Calculated properties

AgIn2 (Fm-3m, No. 225) | r²SCAN | volume 24.2 Å³ per atom [lab value: AgIn2 (I4/mcm): volume 22.17 Å³/atom (diffraction)]
hexagonal barium dibromide (P-62m, No. 189), -3% uniaxial strain along [1-100] | r²SCAN | volume 34.0 Å³ per atom [lab value: unstrained BaBr2 (Pnma): volume 33.90 Å³/atom (diffraction)]
Pb2Cd2S3Te (Cm), +1.6% uniaxial strain along [010] | r²SCAN | volume 25.8 Å³ per atom
SnGe2 (P-3m1), +1% biaxial strain in the (0001) plane | DFT-LDA | volume 25.9 Å³ per atom
HfTi5Mo2Ga4 (C2/m, No. 12), +1.6% biaxial strain in the (001) plane | r²SCAN | volume 16.4 Å³ per atom
AgInSnSe4 (I-4, No. 82) | SCAN+rVV10 | volume 27.7 Å³ per atom
CaZn2O3 (P6_3mc, No. 186) | PET-MAD-S 1.6 (machine-learned potential) | volume 13.6 Å³ per atom
InGaS2Se (Cm) | GGA-PBEsol (remark: doubtful: it relaxed to a cell whose proportions differ from the given one's by over 8%) | volume 24.3 Å³ per atom
Na3PS3 (R3m, No. 160) | HSE | volume 22.6 Å³ per atom
Li2SrSe2 (P-3m1, No. 164) | GGA-PBEsol | volume 22.5 Å³ per atom
In2S2Te (I41md) | r²SCAN | volume 32.2 Å³ per atom
Hf3TiC2N2 (P4mm) | HSE | volume 11.5 Å³ per atom
CSi9 (I-4, No. 82) | r²SCAN | volume 17.6 Å³ per atom
VW2MoSi8 (Pmmm) | PET-OMat-S (machine-learned potential) | volume 13.5 Å³ per atom
Mo2Al (P6_3/mmc, No. 194) | HSE | volume 15.1 Å³ per atom
Pt5Ge (C2/m, No. 12) | r²SCAN | volume 15.4 Å³ per atom
W5TaN6 (P3m1, No. 156) | AM05 | volume 11.7 Å³ per atom
WInO4 (Cmmm), +3% biaxial strain in the (001) plane | DFT-LDA | volume 12.2 Å³ per atom
stannite copper cadmium germanium selenide (I-42m, No. 121) | AM05 | volume 23.2 Å³ per atom
AlBN2 (Cm), -0.75% biaxial strain in the (001) plane | r2SCAN+rVV10 | volume 8.8 Å³ per atom
InAl3P2As2 (P-4m2, No. 115), +2% uniaxial strain along [110] | GFN1-xTB (tight binding) | volume 23.0 Å³ per atom
sodium bismuth disulfide (R-3m, No. 166) | GGA-PBEsol | volume 23.5 Å³ per atom
MgCdZn3S5 (R3m, No. 160) | BEEF-vdW | volume 22.2 Å³ per atom
Sn4PbGeSi2 (I-4) | GAM | volume 32.2 Å³ per atom